First-principles data

MnI$_{2}$ (manganese(II) iodide) (space group P$\bar{3}$m1, No. 164), structure optimized with r2SCAN+rVV10+U by CAM-B3LYP => calculated direct gap E$_{g}$^dir 6.31 eV [experiment: MnI2 (P-3m1): band gap 4.4 eV (film, 1 layer, scanning tunnelling microscopy and spectroscopy)]
empressite (AgTe) by revPBE+D3 => calculated direct gap E$_{g}$^dir 0.43 eV [experiment: band gap 0.73 eV (orthorhombic)]
BaGa$_{2}$Ge$_{2}$O$_{8}$ (space group P2$_{1}$/c, No. 14) by r2SCANh => calculated direct gap E$_{g}$^dir 5.09 eV
gamma-silver tungstate by HSE06 => calculated direct gap E$_{g}$^dir 3.37 eV [experiment: band gap 3.21 eV (powder, diffuse reflectance)]
paraelectric antimony sulfoiodide by BLYP (remark: it relaxed far from the starting structure) => calculated direct gap E$_{g}$^dir 1.83 eV [experiment: smallest direct gap 1.88 eV (paraelectric, along c, 298 K, E parallel to c, absorption edge)]
RbAuI$_{3}$ (space group C2/m, No. 12) by PBEsol => calculated direct gap E$_{g}$^dir 0.53 eV
Pr$_{2}$Te$_{4}$O$_{11}$ (space group C2/c, No. 15), single point on the r2SCAN geometry by G₀W₀@r2SCAN (remark: 4f levels left out) => calculated direct gap E$_{g}$^dir 5.55 eV
trirutile zinc antimonate, single point on the r2SCAN geometry by CAM-B3LYP => calculated direct gap E$_{g}$^dir 5.85 eV [experiment: band gap 3.35 eV (powder, UV-vis diffuse reflectance)]
spinel-type potassium tetracyanocadmate by HSE06+D3 => calculated direct gap E$_{g}$^dir 7.77 eV
1T-germanium diiodide, geometry from r2SCAN plus rVV10 nonlocal correlation by G₀W₀@PBE => calculated direct gap E$_{g}$^dir 2.74 eV [experiment: band gap 2.59 eV (optical measurement)]
gamma-lithium aluminate by HSE06+D3 => calculated direct gap E$_{g}$^dir 6.74 eV
alpha-InCl (space group P213) by r2SCAN0 => calculated direct gap E$_{g}$^dir 3.72 eV